## Ni2S (Cmcm)
vdW-DF2 results
electronic DOS in a window of about ±0.2 eV centered on the Fermi energy: 1.136 states/eV per atom

## BaC₂ (C2/m)
DFT (PBEsol) results
hole conductivity effective mass (directional harmonic mean): 3.243 mₑ

## C₁₃H₁₆Ru (P1̄)
HSE06+D3(BJ) results
remark: doubtful: the cell isn't fully relaxed
volume: 8.4 A^3/atom
experiment: volume 8.54 Å³/atom (100 K, diffraction)

## InZr₂Ge (P4/mmm)
RPA@PBEsol results
remark: doubtful: it includes the strain energy of another functional's geometry
formation energy per atom: -0.50 eV per atom

## rammelsbergite (NiAs₂), +0.75% biaxial strain in the (001) plane
DFT (PBEsol) results
calculated VBM–CBM gap: 0.00 eV
experiment: unstrained NiAs2 (β, rammelsbergite, marcasite type, Pnnm): band gap 0.05 eV (ceramic, thermal gap, approximate, from data at 400-500 K, resistivity vs temperature)

## Fe7Mn (Cmmm)
DFT (PBEsol) results
crystallographic density Dx: 8.575 g/cm^3
nearest-neighbor distance averaged over all atoms: 2.406 Å
a-axis length: 2.778 Å
unit-cell edge length b: 3.930 Å
unit-cell edge length c: 15.82 Å
mean bond length between the Mn site and its 8 nearest neighbours: 2.407 Å

## InZn₆SrBa (P3̄m1), P-3m1 order with 0% unlike pairs
BLYP results
calculated VBM–CBM gap: 0.00 eV

## MgPd2Ag (Fm-3m)
RPA@r²SCAN results
formation energy per atom: -0.46 eV per atom